Calculated properties

## tetragonal CaWO$_4$
MS1 results
V/N: 13.4 Å^3/atom
expt.: volume 13.02 Å³/atom (298 K, diffraction)

## Sr$_2$GeO$_4$ in No. 139, (001)-plane biaxial strain: +1%
DFT (PBEsol) results
strain energy E$_s$: 1.599 meV per atom
mean in-plane normal stress in the tension-positive convention: 2.179 GPa

## CuRh$_2$Pt in No. 119
HSEsol results
theoretical energy band gap: 0.00 eV

## Cu3Au-type Pt$_3$Mg
r2SCAN meta-GGA results
V/N: 15.2 Å^3/atom
expt.: Pt3Mg (P4/mmm): volume 14.00 Å³/atom (diffraction)

## Li2AlGaS3Se in P1
r2SCAN+D3(BJ)-ATM results
ε(0): 7.0

## ordered Ga$_{0.5}$Al$_{0.5}$N in No. 129, under 2 GPa pressure
r2SCAN+D3(BJ) results
V/N: 8.8 Å^3/atom

## ordered Cs$_{0.25}$K$_{0.25}$Rb$_{0.5}$MgAs in No. 107
RS-DDH results
theoretical min. direct gap: 2.085 eV

## VS in No. 62, (001)-plane biaxial strain: +1%, cell clamped out of plane
DFT (PBEsol) results
remark: without LO-TO splitting
highest optical phonon frequency at Γ: 400 1/cm

## TaSnSi2CGe3 in Cm
PET-MAD-S 1.6 (machine-learned potential) results
bulk modulus: 78 GPa

## Sc$_2$Pd$_2$AgAu in No. 38
rev-vdW-DF2 results
DOS within ~0.2 eV of E$_F$: 0.606 states/eV per atom

## SrPtSn2Si in I4mm
optB86b-vdW results
V/N: 23.5 Å^3/atom

## GaPSe$_4$ in No. 112
rVV10 results
min. optical phonon freq. at Γ (imag. as negative): 41.69 1/cm

## VTi$_2$Se$_6$ in No. 148
r2SCAN+D3(BJ) results
remark: without LO-TO splitting
highest optical phonon frequency at Γ: 305 1/cm

## Sc3BiSeTe5 in Cm, +2% biaxial strain in the (100) plane
rVV10 results
min. optical phonon freq. at Γ (imag. as negative): 39.85 1/cm

## ordered Zn$_{0.5}$Hg$_{0.5}$S in No. 122
HSE06 hybrid DFT results
ΔE$_f$: -0.60 eV atom⁻¹

## CsHgBiBr3Cl3 in P1, on the lattice of RbHgBiBr3Cl3
r2SCAN meta-GGA results
remark: doubtful: two programs disagree under PBEsol
average nearest-neighbor distance ⟨d$_{NN}$⟩: 2.726 Å